B4N3P (Pmm2)
functional: PBE+D3(BJ)
frequency of the lowest Γ-point optical mode (negative values denote imaginary frequencies): -202.5 cm-1

KNbH3 (Pm-3m), biaxially strained by +2% in the (111) plane
functional: PET-OMAD-S (machine-learned potential)
frequency of the lowest Γ-point optical mode (negative values denote imaginary frequencies): 99.30 cm-1

CuGaO2 (R3m)
functional: PBEsol
frequency of the lowest Γ-point optical mode (negative values denote imaginary frequencies): 67.27 cm-1

HfSTe, sheet, both in-plane lattice constants changed by +0.5%
functional: MACE-MPA-0 (machine-learned potential)
frequency of the lowest Γ-point optical mode (negative values denote imaginary frequencies): 96.23 cm-1

K2ZrWCl6 (P-3m1)
functional: MACE-MPA-0 (machine-learned potential)
remark: doubtful: it relaxed to a cell whose proportions differ from the given one's by over 8%
frequency of the lowest Γ-point optical mode (negative values denote imaginary frequencies): -63.20 cm-1

ScAlO3 (R32)
functional: SevenNet-l3i5+D3(BJ) (machine-learned potential)
frequency of the lowest Γ-point optical mode (negative values denote imaginary frequencies): 201.6 cm-1

BAlP2 (P-4m2), under +1.5% shear between [110] and [001]
functional: PBEsol
frequency of the lowest Γ-point optical mode (negative values denote imaginary frequencies): 178.3 cm-1

wurtzite InSb (P6_3mc), biaxially strained by -1% in the (0001) plane
functional: LDA
frequency of the lowest Γ-point optical mode (negative values denote imaginary frequencies): 30.09 cm-1

TiNbC2 (P4/mmm), under 1.5 GPa
functional: PBE
frequency of the lowest Γ-point optical mode (negative values denote imaginary frequencies): 257.9 cm-1

InAlPSb (Pmm2)
functional: r²SCAN
frequency of the lowest Γ-point optical mode (negative values denote imaginary frequencies): 69.63 cm-1

AlPO4 (I-4), biaxially strained by -2.25% in the (001) plane
functional: LDA
frequency of the lowest Γ-point optical mode (negative values denote imaginary frequencies): 148.7 cm-1

Ag2Cu7Sn2Bi (P3m1)
functional: SevenNet-l3i5 (machine-learned potential)
remark: doubtful: it relaxed to a cell whose proportions differ from the given one's by over 8%
frequency of the lowest Γ-point optical mode (negative values denote imaginary frequencies): 14.33 cm-1

SnGeSi4 (Imm2)
functional: PBEsol
frequency of the lowest Γ-point optical mode (negative values denote imaginary frequencies): 71.56 cm-1

CuPt-ordered In2PAs, (0001) in-plane biaxial strain of +2%, no out-of-plane cell relaxation
functional: GFN1-xTB (tight binding)
frequency of the lowest Γ-point optical mode (negative values denote imaginary frequencies): 35.24 cm-1

In2PtBi2 (C2/c)
functional: PET-OMat-S (machine-learned potential)
frequency of the lowest Γ-point optical mode (negative values denote imaginary frequencies): 36.22 cm-1

GaAsP2S6 (R3), on the lattice of GaAsP2Se6
functional: rVV10
frequency of the lowest Γ-point optical mode (negative values denote imaginary frequencies): -52.52 cm-1

trigonal Te (P3121), -4.5% uniaxial strain along [1-100]
functional: PBEsol+D4
frequency of the lowest Γ-point optical mode (negative values denote imaginary frequencies): 73.99 cm-1

γ-MoC (P-6m2)
functional: BLYP
frequency of the lowest Γ-point optical mode (negative values denote imaginary frequencies): 471.3 cm-1

GeSe, sheet, uniaxial Δa/a_0 = +2.25%, with a the shortest lattice vector
functional: LDA
frequency of the lowest Γ-point optical mode (negative values denote imaginary frequencies): 43.92 cm-1

Sc2InN3 (P4/mmm)
functional: MACE-MPA-0 (machine-learned potential)
frequency of the lowest Γ-point optical mode (negative values denote imaginary frequencies): 88.47 cm-1

rutile-type VF2, biaxially strained by +0.5% in the (001) plane
functional: PBE
frequency of the lowest Γ-point optical mode (negative values denote imaginary frequencies): 73.64 cm-1

InTe (P63/mmc)
functional: PBEsol+D3(BJ)
frequency of the lowest Γ-point optical mode (negative values denote imaginary frequencies): 26.26 cm-1

Hg3STe2 (P3m1), uniaxial [0001] strain of +1.5%
functional: PET-OMAD-S (machine-learned potential)
frequency of the lowest Γ-point optical mode (negative values denote imaginary frequencies): 15.19 cm-1

Nb2AsP (Imm2), +1% uniaxial strain along [100]
functional: PBE
frequency of the lowest Γ-point optical mode (negative values denote imaginary frequencies): 152.8 cm-1

BaSrTi2O6 (I4mm), uniaxial [100] strain of +1.5%
functional: PBEsol
frequency of the lowest Γ-point optical mode (negative values denote imaginary frequencies): -138.9 cm-1
one-third of the trace of the high-frequency dielectric tensor: 6.383
n_avg (long-wavelength limit, mean over directions): 2.526
experiment: Ba0.5Sr0.5TiO3 (alloy, Pm-3m): electronic permittivity = 5.48 (298 K, square of refractive index, film deposited at 50% OMR, refractive index squared), refractive index = 2.45 (film, at 470 nm, 298 K)

K2AgAs (P6_3/mmc)
functional: PBEsol
frequency of the lowest Γ-point optical mode (negative values denote imaginary frequencies): 38.33 cm-1

ScN (P6_3mc), lattice fixed to that of GaN
functional: PBEsol
frequency of the lowest Γ-point optical mode (negative values denote imaginary frequencies): 121.4 cm-1
one-third of the trace of the high-frequency dielectric tensor: 6.913
n_avg (long-wavelength limit, mean over directions): 2.629
birefringence n_∥ − n_⊥ relative to the optic axis: 0.057
experiment: ScN (Fm-3m): electronic permittivity = 8.3 (film, spectroscopic ellipsometry); unstrained ScN (Fm-3m): refractive index = 2.46

IrO2 (P4_2/mnm), (001) in-plane biaxial strain of +1.5%, no out-of-plane cell relaxation
functional: MACE-MPA-0 (machine-learned potential)
frequency of the lowest Γ-point optical mode (negative values denote imaginary frequencies): 144.3 cm-1

Ga3As2Bi (I-4m2)
functional: PET-OMAD-S (machine-learned potential)
frequency of the lowest Γ-point optical mode (negative values denote imaginary frequencies): 46.93 cm-1

InGaS2, sheet
functional: PET-OMat-S (machine-learned potential)
frequency of the lowest Γ-point optical mode (negative values denote imaginary frequencies): 45.21 cm-1

Na3In (Fm-3m)
functional: LDA
frequency of the lowest Γ-point optical mode (negative values denote imaginary frequencies): 93.27 cm-1

ZrZn3 (Fm-3m)
functional: PBE
remark: doubtful
frequency of the lowest Γ-point optical mode (negative values denote imaginary frequencies): 133.8 cm-1